When Ga2SeTe2 in Imm2 (at 8 GPa) is calculated with PBEsol (remark: without LO-TO splitting), the highest-frequency Γ mode without LO–TO splitting is 283 cm-1. When Cu2CoIrS4 in Pm is calculated with PET-OMat-S (machine-learned potential), the polycrystalline shear modulus in the Voigt-Reuss-Hill approximation is 31.98 GPa, the Hill-averaged Young's modulus is 86.85 GPa, the highest Γ-point phonon frequency of the simulation cell is 422.9 cm-1, the formation energy referenced to the P21/m phases of CuIrS2 and CuCoS2 is 11.35 meV atom⁻¹, the Poisson's ratio (Hill) is 0.358 and the longitudinal wave velocity of the polycrystalline aggregate is 4.895 km/s. We ran HSE06 on Rh3AsP in I2_12_12_1 and found that its average DOS within approximately ±0.4 eV of the Fermi level is 0.340 states/eV per atom and its highest Γ-point phonon frequency of the simulation cell is 412.7 cm-1. When In4NPAs2 in P3m1 (+1.5% biaxial strain in the (10-10) plane) is calculated with r2SCAN+SOC, the average DOS within approximately ±0.2 eV of the Fermi level is 0.083 states/eV per atom, the strain energy per atom is 4.004 meV atom⁻¹ and the mean in-plane stress (negative in compression) is 1.743 GPa. We ran PBEsol on CdO in Fm-3m (+1.6% biaxial strain in the (001) plane) and found that its mean atomic volume is 13.3 Å3/atom. When unstrained CdO (Fm-3m) is measured, the volume is 12.94 Å³/atom (diffraction). We ran PBEsol on Zr6CO2 in P-31m and found that its elastic constant C33 is 286.7 GPa, its elastic constant C44 is 58.35 GPa, its Poisson's ratio (Hill) is 0.322, its longitudinal wave velocity of the polycrystalline aggregate is 6.170 km/s, its transverse sound velocity vt of the polycrystalline aggregate is 3.163 km/s and its Debye temperature from elastic wave velocities is 420.4 K. When CuInPbTe3Se in P1 (on the lattice of CuInSnTe3Se) is calculated with PET-OMAD-S (machine-learned potential), the lowest optical phonon frequency at Γ (imaginary shown as negative) is 36.71 cm-1. We ran HSE06 on Cs4ZnSb2 in R-3m and found that its calculated smallest direct gap is 1.591 eV. When Be2Zn3Se4Te in R3m (-3% biaxial strain in the (11-20) plane, other dimensions held) is calculated with r2SCAN, the lowest optical phonon frequency at Γ (imaginary shown as negative) is 39.03 cm-1. We ran PET-OMat-S (machine-learned potential) on Rh2AgIn in P4/mmm (on the lattice of Rh2ZnIn) and found that its lowest optical phonon frequency at Γ (imaginary shown as negative) is 150.5 cm-1. When HfRhPtAu in Pmmm is calculated with LDA, the K0 is 260 GPa. When Sc4NiCu3 in P4/mmm is calculated with r2SCAN+rVV10, the average DOS within approximately ±0.2 eV of the Fermi level is 0.684 states/eV per atom. We ran r2SCAN on YTiPt in P4/nmm and found that its intrinsic resistivity at 300 K is 47.6 micro-ohm cm. We ran HSE06 on Na4RaP2 in R-3m (-2% uniaxial strain along [1-100]) and found that its mean transverse normal strain is 0.503 %. When SnPtS3Te in P3m1 is calculated with HSE06+D3(BJ), the elastic constant C33 is 35.10 GPa, the elastic constant C44 is 22.27 GPa and the Poisson's ratio (Hill) is 0.257. When half-Heusler TaIrSn is calculated with WC, the reciprocal of the direction-averaged inverse hole effective mass is 0.697 m_0.